[r²SCAN] orthorhombic HgNi2Sc2 (Cmmm): elastic shear modulus = 36 GPa, elastic modulus = 96 GPa
[r²SCAN] orthorhombic Cu2KO2 (Cmcm) (remark: the magnetic order is undecided): magnetic moment per atom = 0.00 μ_B/atom
[r2SCAN+U] Y2ZnFeO6 (P21/c): calculated band gap Eg = 0.07 eV
[HSE06] monoclinic Be2Mg3Te5 (P21): calculated band gap Eg = 3.35 eV
[r2SCAN+U] B8 manganese(II) oxide: atomic volume = 11.0 A^3/atom [experiment: MnO (Fm-3m): volume = 10.98 Å³/atom (diffraction)]
[r²SCAN] hexagonal PbZr2N (P63/mmc): atomic volume = 17.9 A^3/atom
[r2SCAN+rVV10] CrPCl8 (C2/c): theoretical density = 2.41 g cm⁻³, formation energy ΔEcp relative to the most competing phases = 22 meV atom⁻¹, energy of cohesion = 2.89 eV/atom
[r²SCAN] inverse spinel Mg2TiO4 (Imma): high-frequency dielectric constant ε∞ (r2SCAN) = 3.87
[r²SCAN] monoclinic Mn3Ca4O9 (Cm): atomic volume = 11.8 A^3/atom
[r²SCAN] NiCo2O4 (Imma): heat of formation = -1.28 eV/atom
[r²SCAN] orthorhombic PtMnAs (Pmmn): maximum magnetic moment on an individual atom = 4.01 μ_B, saturation magnetization = 0.94 T, absolute spin polarisation at the Fermi level = 27 %, ferromagnetic stabilization energy relative to the lowest competing magnetic order = 30 meV per magnetic atom
[HSE06] orthorhombic FeMnBO4 (Pnma): maximum magnetic moment on an individual atom = 4.17 μ_B, saturation magnetization = 0.00 T, ferromagnetic stabilization energy relative to the lowest competing magnetic order = -99 meV per magnetic atom
[r2SCAN+U] Co3V2O8 (C2/m): calculated smallest direct gap = 2.45 eV
[PBE] tetragonal CuOs5Ta2B2 (P4/mbm): magnetic moment per atom = 0.00 μ_B/atom
[r2SCAN+U] VMnO3-I: heat of formation = -2.33 eV/atom
[a study of an altermagnet's splitting in HSE06 (with r2SCAN+U's k-mesh correction)] Mn2OF2 (Cc): HSE06 mean altermagnetic band splitting = 0.100 eV
[HSEsol] orthorhombic InMgPTe (Pmn21): magnetic moment per atom = 0.00 μ_B/atom
[r²SCAN] trigonal GaIrRe2 (P-3m1), no spin: atomic volume = 14.7 A^3/atom
[r2SCAN+rVV10] orthorhombic BiLa3S6 (Pmn21): magnetic moment per atom = 0.00 μ_B/atom
[PBEsol] orthorhombic Pt2PaLu (Amm2): theoretical density = 15.82 g cm⁻³, density of states at the Fermi level = 0.79 per eV per atom
[HSE06] tetragonal InAgAt2 (I4/mcm): calculated band gap Eg = 0.92 eV
[r²SCAN] triclinic Al3Fe5O12 (P1): atomic volume = 9.5 A^3/atom
[PBE] cubic OsReTa2 (Fm-3m): bulk modulus = 286 GPa
[r2SCAN+rVV10] monoclinic GdRbCs2Cl6 (P21/c) (remark: the magnetic order is undecided): maximum magnetic moment on an individual atom = 6.94 μ_B, saturation magnetization = 0.23 T, ferromagnetic stabilization energy relative to the lowest competing magnetic order = 0.0 meV per magnetic atom